DFT results

crystal; space group; system; functional; remark; cell volume per atom [A^3/atom]; measured
B5P3As2; R3m; -; GFN1-xTB (tight binding); -; 12; -
W3MoS2Se6; P3m1; -; PBE+D3(BJ); -; 19; -
CsCl-type InPd; -; -; PBEsol; -; 17; -
MnO₂SSr; P4/mmm; -; LDA; not the ground state; 13; -
AuZn; R3̄m; -; PBEsol; -; 16; AuZn (Pm-3m): volume = 15.58 Å³/atom (diffraction)
La₂O₁₀Ti₃Zn; I4̄m2; (001) plane strained biaxially by -0.5%; PBE; -; 13; -
LiS₂Sc; R3m; -; PET-OMat-S (machine-learned potential); -; 23; -
Ge₃O₈Ti; C2/m; -; PET-OMAD-S (machine-learned potential); -; 10; -
Ti2TaWAl8; Imm2; -; PBEsol; -; 15; -
CdLiSn; P6₃/mmc; -; MACE-MPA-0 (machine-learned potential); -; 23; -
BGaN₂; R3m; -; LDA; -; 8; -
TiMo3C4; C2/m; +1% biaxial strain in the (001) plane; PBEsol; -; 10; -
AlGaO₃; Cc; -; MACE-MPA-0 (machine-learned potential); -; 13; -
LaNb₂O₈Y; C2; -; MACE-MPA-0 (machine-learned potential); -; 14; -
O₆Pb₂SnTi; P4/mmm; under 15 GPa pressure; PET-MAD-S 1.6 (machine-learned potential); -; 12; -
AgAl₂Co₂Ni; P4̄m2; -; SevenNet-0 (machine-learned potential); -; 16; -